Computed values

Compound	Symmetry	System	experiment	Functional	Remark	Result
(100) WGeSi surface	P4/nmm	11.4 Å thick layer	-	PET-MAD-S 1.6 (machine-learned potential)	-	specific surface energy 2.4 J/m²
(001) Na<sub>4</sub>IrO<sub>4</sub> surface	I4/m	9.5 Å thick layer	-	DFT-PBE	doubtful	specific surface energy 0.7 J/m²
BiSbSeTe<sub>2</sub>	P2/m	-	-	DFT-HSE06	-	theoretical direct gap E<sub>g</sub>,dir 0.458 eV
ZrTi<sub>3</sub>O<sub>8</sub>	C222	sulfur substituting for oxygen (site 2 of 3), 1-in-24 replacement	-	DFT-r2SCAN	-	theoretical largest energy gap near the Fermi level 2.331 eV; theoretical energy of the lowest unoccupied state relative to the highest occupied state 2.331 eV
yttrium oxytelluride	I4/mmm	-	-	HSE06@PBE	-	theoretical band gap 1.8 eV
arsenious sulfide	P-1	isolated sheet, 1 monolayer	bulk As2S3 (phase not stated): smallest direct gap 2.8 eV (single crystal, absorption)	HSE06@PBE	-	theoretical direct gap E<sub>g</sub>,dir 3.172 eV
Mn<sub>2</sub>VPO<sub>7</sub>	Cm	-	-	HSE03	-	maximum atom-resolved spin moment 4.535 μB
lithium chloride	R-3m	sulfur substituting for chlorine, +1% equibiaxial strain parallel to (111), S doping level 3.7%	-	DFT-PBEsol	-	total spin magnetic moment of the cell 1 μB; maximum atom-resolved spin moment 0.534 μB
In<sub>2</sub>Ga<sub>2</sub>PSb<sub>3</sub>	Cm	-	-	MACE-MPA-0 (machine-learned potential)	-	E<sub>form</sub> -0.1 eV atom⁻¹
(110) RuFe<sub>2</sub>Ni surface	P4/mmm	8.4 Å thick layer	-	DFT-PBE	-	density of states within about 0.2 eV of the Fermi energy 1.455 states/eV per atom; spin polarization near E<sub>F</sub> 0.81 %; maximum atom-resolved spin moment 2.920 μB
Ga4As3P	P-43m	S substituting for P, 1 in 4	Ga4As3P (alloy, F-43m): band gap 1.72 eV (film, photoluminescence)	DFT-PBE	-	theoretical largest energy gap near the Fermi level 0.303 eV; theoretical energy of the lowest unoccupied state relative to the highest occupied state 0.000 eV
1T-stannic selenide	-	isolated sheet, 2-layer	-	vdW-DF-cx	-	energy of cleavage 0.3 J/m²
(10-10) hexagonal zinc monoselenide surface	-	13.8 Å thick layer	ZnSe (F-43m): surface energy 0.6 J/m² ((110) face, fracture energy, fracture experiments)	DFT (LDA)	doubtful: it includes the strain energy of another functional's geometry	specific surface energy 0.5 J/m²
CaZnBiF	P4/nmm	neutral native bismuth interstitial, 32-atom supercell, elemental reference states	-	DFT-r2SCAN	doubtful	ΔE<sub>f</sub> 3.3 eV
(11-20) Mn<sub>2</sub>IrCoGe<sub>2</sub> surface	P-6m2	6.2 Å thick layer	-	DFT-PBEsol	-	specific surface energy 1.8 J/m²
GeSb<sub>2</sub>Se<sub>2</sub>Te<sub>2</sub>	R3m	chlorine substituting for selenium (6-fold site), 1-in-8 replacement	-	r2SCAN+rVV10	-	theoretical largest energy gap near the Fermi level 0.409 eV; theoretical energy of the lowest unoccupied state relative to the highest occupied state 0.000 eV
InGaAlP3	P3m1	neutral Al-on-Ga antisite (site 1 of 2), 36-atom cell, from the pure elements	-	PBE+D3(BJ)	doubtful: it includes the strain energy of another functional's geometry	ΔE<sub>f</sub> -0.4 eV
(100) Sr<sub>2</sub>Ca<sub>2</sub>Bi<sub>2</sub>O surface	Imm2	12.0 Å thick layer	-	PBE+D3	doubtful	E<sub>vac</sub> − E<sub>F</sub> 2.4 eV
MnCoAl2	P4/mmm	(110) surface, 4.0 Å film	-	DFT-r2SCAN	-	magnetic moment 1.2 μ_B/atom
(001) NiCu<sub>2</sub> surface	I4/mmm	21.1 Å thick layer	-	PW91	-	theoretical band gap 0.0 eV
HfTaNbC<sub>3</sub>	P-3m1	zirconium substituting for hafnium, 1-in-6 replacement	-	WC	-	density of states within about 0.4 eV of the Fermi energy 0.277 states/eV per atom
MgTe3	P-421m	-	-	DFT-PBEsol	-	volume 33 Å^3/atom
ZrMo<sub>2</sub>S<sub>6</sub>	Cm	-	-	PET-MAD-S 1.6 (machine-learned potential)	doubtful: it includes the strain energy of another functional's geometry	E<sub>form</sub> -1.1 eV atom⁻¹
Ta<sub>2</sub>TiC<sub>3</sub>	I4/mmm	manganese substituting for titanium, 1-in-5 replacement	-	DFT-PBEsol	-	cell length a 3.107 Å; unit-cell edge length c 13.16 Å; average bond length at the dopant site (6 nearest neighbors) 2.159 Å; per-atom volume change ΔV/V<sub>0</sub> -0.661 %